At the DFT-PBEsol level, TiCuAl (I4mm) shows a heat of formation of -0.3 eV per atom.
At the DFT-PBEsol level, zinc-blende CdSe (F-43m) (-2.4% uniaxial strain along [001]) shows a Poisson's ratio (Voigt–Reuss–Hill average) of 0.370, an aggregate compressional wave velocity VP of 3.599 km/s, a polycrystalline transverse sound velocity of 1.637 km/s and an elastic-constant Debye temperature TD of 180.7 K. When unstrained CdSe (P63mc) is measured, the Poisson's ratio is 0.37, the longitudinal speed of sound is 3.86 km/s (300 K), the transverse speed of sound is 1.54 km/s (single crystal, 300 K, piezoelectrically active shear mode) and the Debye temperature is 182 K.
According to DFT-r2SCAN, Hf2TiC2N (P-3m1) has an electronic DOS in a window of about ±0.2 eV centered on the Fermi energy of 0.171 states/eV per atom, a modulus of rigidity (Hill average) of 200.3 GPa, a Young's modulus (Voigt–Reuss–Hill average) of 476.7 GPa, an elastic constant C11 of 524.4 GPa, an elastic constant C12 of 127.0 GPa and an elastic constant C13 of 119.7 GPa.
According to PET-MAD-S 1.6 (machine-learned potential), tetragonal Pt2Si (+3% (001) biaxial strain, out-of-plane dimension fixed) (remark: without LO-TO splitting) has a highest Γ-point phonon frequency of 280 cm⁻¹.